Simulation summary

r2SCAN run on orthorhombic IrSr (space group Pnma, no. 62) finished: mean atomic volume = 27.9 Å3/atom
HISS run on tetragonal Al5Ni (space group P4/mmm, no. 123), (110) surface, 9.9 Å thin film finished: WF = 4.42 eV
PBEsol run on cubic BiNiHo (space group F-43m, no. 216) finished: a = 6.398 angstrom, density = 10.97 g/cm3, mean nearest-neighbour distance = 2.770 angstrom, minimum interatomic distance = 2.770 angstrom; vs experiment: a = 6.391 Å (polycrystal, powder X-ray diffraction)
PBEsol run on MgIn7 (space group Fm-3m), Cd substituting for Mg, 1 in 4 finished: substitutional energy = 0.37 eV
HSE06 run on hexagonal Ta2BP (space group P63/mmc, no. 194), (11-20) surface, 5.0 Å thin film finished: WF = 4.40 eV
r2SCAN run on monoclinic Ni2Pt2W (space group C2/m, no. 12) finished: minimum interatomic distance = 2.574 angstrom
HSEsol+SOC run on tetragonal Al6AuSr (space group P4/mmm, no. 123) finished: mean atomic volume = 20.0 Å3/atom
r2SCAN run on MgCdTe2 (space group Pmc21), (110) surface, 11.9 Å film finished: specific surface energy = 0.30 J m-2
PBEsol run on MnMg2Cl6, S substitutional on Cl (next to 1 Mg and 2 Mn) in a sheet, substituted fraction x = 1/18 (remark: doubtful) finished: ionization potential = 5.73 eV
WC run on ZrS2Br2, Sb substituting for S (site 1 of 2) in a sheet, 25% Sb (remark: doubtful) finished: ionization potential = 5.39 eV
GW (G0W0@r²SCAN) run on cubic MgLiN (space group F-43m, no. 216) finished: calculated min. direct gap = 3.978 eV; vs experiment: MgLiN (alloy, Fm-3m): band gap 3.3 eV
r2SCAN run on hexagonal ScFrSe2 (space group P63/mmc, no. 194), Rb substitutional on Fr, substituted fraction x = 1/8 finished: a = 4.059 angstrom, lattice constant c = 16.71 angstrom, average of the 6 shortest interatomic distances from the doping site = 3.543 angstrom, relative variation of the volume per atom = -0.918 %
r2SCAN run on SrCa2Pt8Pd (space group C2/m), neutral Pt-on-Ca antisite, 36-atom cell finished: DOS within ~0.4 eV of EF = 0.612 states/eV per atom
N12 run on Sr4SiGeO8 (space group Cmmm) finished: B0 = 133 GPa
PBEsol+D3 run on tetragonal AgK4Cl5 (space group I4, no. 79), (100) surface, 9.5 Å thin film finished: ionization potential = 4.90 eV
PET-OMAD-S (machine-learned potential) run on hexagonal Ga2InAu2 (space group P63/mmc, no. 194), neutral vacant Au site, 30-atom simulation cell, with respect to the elemental phases finished: formation energy = 1.30 eV
r2SCAN run on orthorhombic BeSiN2 (space group Pna21, no. 33), (100) surface, 10.0 Å thin film finished: EA = 3.06 eV
r2SCAN run on orthorhombic Hg2CdTe3 (space group F222, no. 22), Li substitutional on Hg, substituted fraction x = 1/10 finished: DOS within ~0.4 eV of EF = 0.329 states/eV per atom
r2SCAN run on tetragonal AuNb3 (space group P4/mmm, no. 123), (110) surface, 9.5 Å thin film finished: specific surface energy = 2.00 J m-2
r2SCAN run on AgZn2GaS4 (space group I-42m), (100) surface, 8.2 Å film finished: specific surface energy = 0.79 J m-2
r2SCAN run on monoclinic GaCo5 (space group C2/m, no. 12) finished: Co–neighbour distance averaged over the 12 closest atoms = 2.516 angstrom
HISS run on hexagonal In3Zr3Sc (space group P63/m, no. 176), (0001) surface, 4.9 Å thin film (remark: doubtful: it includes the strain energy of another functional's geometry) finished: specific surface energy = 1.28 J m-2
HSE06 run on α-PbO2-type GeO2 (space group Pbcn), Pb substituting for Ge, 1 in 8 finished: substitutional energy = 3.83 eV
LDA run on trigonal Zr6NO (space group P-31c, no. 163) finished: DOS within ~0.4 eV of EF = 0.722 states/eV per atom
HSE06 run on D019 InTi3, Au substitutional on In, substituted fraction x = 1/6 finished: DOS within ~0.4 eV of EF = 0.761 states/eV per atom
r²SCAN+rVV10 run on Ni2AuIn2 (space group P4/mbm), (100) surface, 13.7 Å film (remark: doubtful: it includes the strain energy of another functional's geometry) finished: specific surface energy = 1.73 J m-2
PBEsol run on trigonal ordered Hf0.75Zr0.25Sb0.5As0.5 (space group P3m1, no. 156), neutral vacant Sb site (next to 6 Hf), simulation box of 32 atoms finished: DOS within ~0.4 eV of EF = 0.386 states/eV per atom
HSE06 run on Sc3HfPd4 (space group R-3m), (11-20) surface, 9.3 Å film finished: WF = 3.48 eV
r²SCAN+SOC run on monoclinic InAuMgCa (space group C2/m, no. 12), (110) surface, 12.4 Å thin film finished: DOS within ~0.2 eV of EF = 0.531 states/eV per atom
r2SCAN run on tetragonal Au4Ca5Ge (space group P4/mmm, no. 123), (110) surface, 5.0 Å thin film finished: specific surface energy = 0.67 J m-2
SevenNet-l3i5 (machine-learned potential) run on monoclinic Al12Cu4IrAgPt2 (space group Cm, no. 8) finished: transverse wave speed cT in a polycrystalline solid = 1.973 km/s, Debye characteristic temperature from elastic data = 264.6 K
PBEsol+DMFT run on tetragonal TiHoGe (space group P4/nmm, no. 129), (100) surface, 4.0 Å thin film finished: largest persistent d-electron local moment in the paramagnet = 0.636 μB, largest instantaneous d-shell moment m_inst = 1.738 μB, quasiparticle mass enhancement factor m*/mb = 1.430